DFT results

AsLaRu2Si (I4mm), biaxially strained by -1% in the (001) plane
functional: DFT-r2SCAN
lattice constant a: 4.179 Å
lattice constant c: 10.31 Å
density: 8.187 g/cm³
mean distance to the nearest neighbour: 2.549 Å
shortest distance from Si to its first shell of neighbours: 2.355 Å
longest distance from Si to its first shell of neighbours: 2.355 Å

barium osmium bismuth oxide (Ba2OsBiO6) (R-3)
functional: DFT-HSE06
remark: not the ground state
lattice constant a: 6.024 Å
lattice constant c: 14.57 Å
density: 8.374 g/cm³
mean distance to the nearest neighbour: 2.157 Å
shortest distance from Bi to its first shell of neighbours: 2.310 Å
longest distance from Bi to its first shell of neighbours: 2.310 Å

SrCaS2 (R-3m), +3% biaxial strain in the (10-10) plane
functional: DFT-r2SCAN
lattice constant a: 4.127 Å
lattice constant c: 20.98 Å
density: 3.017 g/cm³
mean distance to the nearest neighbour: 2.915 Å
shortest distance from S to its first shell of neighbours: 2.885 Å
longest distance from S to its first shell of neighbours: 3.045 Å

cadmium mercury telluride (Cd4HgTe5) (I-4)
functional: DFT-r2SCAN
lattice constant a: 10.37 Å
lattice constant c: 6.560 Å
density: 6.061 g/cm³
mean distance to the nearest neighbour: 2.839 Å

intermetallic V2MoCr (Fm-3m)
functional: DFT-r2SCAN
lattice constant a: 5.966 Å
density: 7.816 g/cm³
mean distance to the nearest neighbour: 2.583 Å

silver phosphide (Ag3P11) (Cm)
functional: DFT-HSE06
lattice constant a: 13.02 Å
lattice constant b: 7.610 Å
lattice constant c: 6.662 Å
density: 3.811 g/cm³
mean distance to the nearest neighbour: 2.256 Å
β of the conventional cell: 118.7 °
measured: density 3.88 g/cm³ (monoclinic, X-ray density, X-ray diffraction)

Ga2SSeTe2Zn (P1), biaxially strained by -1% in the (100) plane
functional: DFT-r2SCAN
lattice constant a: 5.725 Å
lattice constant b: 5.738 Å
lattice constant c: 6.795 Å
density: 5.145 g/cm³
mean distance to the nearest neighbour: 2.420 Å
shortest distance from S to its first shell of neighbours: 2.307 Å

AsBa2O6Sc (Fm-3m)
functional: DFT-r2SCAN
lattice constant a: 8.012 Å
density: 6.335 g/cm³
mean distance to the nearest neighbour: 2.091 Å

K2CaCdSb2 (P-4m2)
functional: DFT-HSE06
lattice constant a: 4.999 Å
lattice constant c: 8.412 Å
density: 3.745 g/cm³
mean distance to the nearest neighbour: 3.262 Å
shortest distance from K to its first shell of neighbours: 3.658 Å
longest distance from K to its first shell of neighbours: 3.892 Å

TaRhSn (F-43m)
functional: DFT-r2SCAN
lattice constant a: 6.161 Å
density: 11.43 g/cm³
mean distance to the nearest neighbour: 2.668 Å
shortest distance from Rh to its first shell of neighbours: 2.668 Å
longest distance from Rh to its first shell of neighbours: 2.668 Å

NbPt4 (I4/m)
functional: DFT-r2SCAN
lattice constant a: 6.304 Å
lattice constant c: 3.929 Å
density: 18.58 g/cm³
mean distance to the nearest neighbour: 2.776 Å

beryllium zinc sulfide (BeZnS2) (P3m1), uniaxially strained by -3% along [1-100]
functional: DFT-r2SCAN
lattice constant a: 3.549 Å
lattice constant c: 6.017 Å
density: 3.434 g/cm³
mean distance to the nearest neighbour: 2.155 Å
shortest distance from S to its first shell of neighbours: 2.098 Å
longest distance from S to its first shell of neighbours: 2.311 Å

N2OTi2 (C2/m)
functional: DFT-HSE06
lattice constant a: 9.605 Å
lattice constant b: 3.986 Å
lattice constant c: 6.147 Å
density: 4.306 g/cm³
mean distance to the nearest neighbour: 1.929 Å
β of the conventional cell: 113.7 °

BC8 silicon
functional: DFT-r2SCAN
lattice constant a: 6.648 Å
density: 2.540 g/cm³
mean distance to the nearest neighbour: 2.319 Å
mean distance from Si to its 4 nearest neighbours: 2.375 Å
measured: a = 6.636 Å (Si(III), cI16, metastable phase made under pressure), density 2.559 g/cm³ (Si-III (gamma), cubic, metastable, after pressure release)

Ca4SbTe2Cl (I4/mmm)
functional: DFT-r2SCAN
lattice constant a: 6.266 Å
lattice constant c: 12.74 Å
density: 3.804 g/cm³
mean distance to the nearest neighbour: 3.109 Å

Al4InPSb4 (Cm)
functional: DFT-HSE06
lattice constant a: 14.26 Å
lattice constant b: 4.310 Å
lattice constant c: 10.57 Å
density: 4.354 g/cm³
mean distance to the nearest neighbour: 2.574 Å
β of the conventional cell: 119.5 °

NiSe2 (nickel diselenide) (P-3m1), biaxially strained by +2.4% in the (0001) plane
functional: r²SCAN+D3(BJ)
lattice constant a: 3.626 Å
lattice constant c: 4.818 Å
density: 6.557 g/cm³
mean distance to the nearest neighbour: 2.406 Å
shortest distance from Ni to its first shell of neighbours: 2.406 Å
longest distance from Ni to its first shell of neighbours: 2.406 Å
measured: unstrained NiSe2 (Pa-3): density 6.7948 g/cm³ (300 K)

tantalum cobalt silicide (Ta4CoSi) (I422)
functional: DFT-r2SCAN
lattice constant a: 6.155 Å
lattice constant c: 4.973 Å
density: 14.29 g/cm³
mean distance to the nearest neighbour: 2.579 Å
shortest distance from Co to its first shell of neighbours: 2.487 Å
longest distance from Co to its first shell of neighbours: 2.625 Å

Al4AsP2Sb (Amm2), biaxially strained by +1.5% in the (001) plane
functional: DFT-r2SCAN
lattice constant a: 4.088 Å
lattice constant b: 8.182 Å
lattice constant c: 11.24 Å
density: 3.238 g/cm³
mean distance to the nearest neighbour: 2.443 Å
shortest distance from As to its first shell of neighbours: 2.474 Å

Y2ZnGa3 (P3m1)
functional: DFT-r2SCAN
lattice constant a: 4.341 Å
lattice constant c: 7.392 Å
density: 6.226 g/cm³
mean distance to the nearest neighbour: 2.694 Å

aluminum gallium telluride (AlGaTe3) (Cc), biaxially strained by +2% in the (100) plane
functional: DFT-HSE06
lattice constant a: 7.404 Å
lattice constant b: 12.91 Å
lattice constant c: 7.573 Å
density: 4.743 g/cm³
mean distance to the nearest neighbour: 2.604 Å
shortest distance from Te to its first shell of neighbours: 2.561 Å

titanium nickel palladium germanide (Ti3NiPd2Ge3) (Amm2)
functional: DFT-r2SCAN
lattice constant a: 3.726 Å
lattice constant b: 11.31 Å
lattice constant c: 6.377 Å
density: 7.825 g/cm³
mean distance to the nearest neighbour: 2.481 Å
shortest distance from Pd to its first shell of neighbours: 2.478 Å

marcasite-type iron diselenide
functional: DFT-r2SCAN
lattice constant a: 4.782 Å
lattice constant b: 5.759 Å
lattice constant c: 3.583 Å
density: 7.196 g/cm³
mean distance to the nearest neighbour: 2.361 Å
shortest distance from Fe to its first shell of neighbours: 2.361 Å
measured: a = 4.788, b = 5.778, c = 3.582 Å (198 K, diffraction, on the paper's own axes), density 7.12 g/cm³ (marcasite, X-ray diffraction)

CaIn2O4 (calcium indate) (Cmcm)
functional: DFT-r2SCAN
lattice constant a: 3.202 Å
lattice constant b: 10.57 Å
lattice constant c: 10.46 Å
density: 6.261 g/cm³
mean distance to the nearest neighbour: 2.168 Å